monoclinic Li2P3 (C2/m) by HSE06@PBE => calculated Eg (direct) 1.472 eV
tetragonal LuYAl2O6 (P4/mmm) by hybrid DFT (HSE06) => calculated Eg (direct) 5.210 eV
cubic CsPbBr3 (Pm-3m) by DFT (LDA) => calculated Eg (direct) 1.310 eV
tetragonal ordered In0.5Al0.5P (P-4m2), -3% uniaxial strain along [001], other dimensions held by DFT-PBEsol => calculated Eg (direct) 1.681 eV; vs observed: In0.5Al0.5P (alloy, F-43m): smallest direct gap = 2.69 eV (film, 5 K)